Calculated properties

Measurements on bulk ZnSe0.5Te0.5 (alloy, F-43m) find a band gap of 2.3 eV.
Task: estimate the PW91 result for the trigonal ordered ZnSe<sub>0.5</sub>Te<sub>0.5</sub> (11-20) surface (space group P3m1, no. 156) (film thickness 8.3 Å).
Answer: computed smallest direct gap 2.030 eV

As measured, bulk GeS0.5Se0.5 (alloy, Pnma) has a smallest direct gap of 1.38 eV (polarised absorption and photoreflectance).
Task: estimate the HSE06@PBE result for a two-dimensional (2D) nanosheet of monoclinic ordered GeS<sub>0.5</sub>Se<sub>0.5</sub> (space group P2<sub>1</sub>/m, no. 11) (thickness 1 layer).
Answer: computed smallest direct gap 2.215 eV

Q: What does PBEsol give for tetragonal ordered PbS<sub>0.8</sub>Te<sub>0.2</sub> (space group I4/m, no. 87)?
A: The computed smallest direct gap is 0.176 eV.

Q: What does r²SCAN give for HP3-silicon disulfide?
A: The computed smallest direct gap is 3.732 eV.